At the RPBE level, InBAsSb (Pmm2) shows a volume of 24.2 Å³/atom.
According to HSE06@PBE, ordered Ba0.5Sr0.5ZrO3 (Cmmm) has a calculated band gap of 5.01 eV.
At the GGA-PBEsol level, ordered SrHf0.5Zr0.5O3 (P4/mmm) shows a formation energy of -3.35 eV/atom.
At the optB86b-vdW level, VAlO3 (R-3) (-1.5% biaxial strain in the (0001) plane) (remark: doubtful: the average over energy may be far from the value at the Fermi level itself, and can even change the other way) shows a density of states within about 0.2 eV of the Fermi level of 0.490 states/eV per atom.
According to GGA-PBE, PbAgOF (P4/nmm) has a formation energy of -0.96 eV/atom.
According to GGA-PBE, ScInO3 (R32) (-4.5% equibiaxial strain in (0001), other strain components zero) has an energy relative to the unstrained cell of 74.71 meV/atom and a mean in-plane stress, positive in tension of -23.09 GPa.
According to r²SCAN, SbFeO3 (R3c) (AFM, alternating (0001) planes) (remark: doubtful: it includes the strain energy of another functional's geometry) has an energy relative to the ferromagnetic start of -908.2 meV per Fe atom.
According to PET-OMat-S (machine-learned potential), TaVSi4 (C222) has a formation energy of -0.46 eV/atom.
According to GGA-PBE, a 2D sheet of ordered PtS0.5Se1.5 (with the lattice vectors of Ge2SSe3) (remark: doubtful) has an ionization potential of 5.30 eV.
According to PBE+D3(BJ), ordered WS1.25Se0.75 (Cm) (under uniaxial strain of +1% in the [001] direction) has a volume of 18.4 Å³/atom.
At the r²SCAN level, a 2D sheet of MoSnS2Se2 shows a density of states within about 0.2 eV of the Fermi level of 0.326 states/eV per atom.
According to SevenNet-0 (machine-learned potential), LiPdCu (Imma) has a volume of 15.5 Å³/atom.
According to HSE, a 2D sheet of HfSnS2Se2 has a calculated band gap of 0.52 eV.
According to GGA-PBE, Sr2MgWO6 (strontium magnesium tungstate) (I4/m) ((001) biaxial strain, ε = -3%) has a calculated band gap of 3.12 eV. When unstrained Sr2MgWO6 (I4/m) is measured, the optical gap is 3.6 eV (at room temperature, from the onset of optical absorption).
According to GGA-PBEsol, a 2D sheet of AgBP2S6 (biaxial in-plane strain ε = -0.75%) has a hole mass (harmonic mean over directions) of 1.017 m_e.
According to GGA-PBEsol, HfWO4 (Pc) (under uniaxial strain of +1% in the [001] direction) has a density of states within about 0.4 eV of the Fermi level of 0.342 states/eV per atom.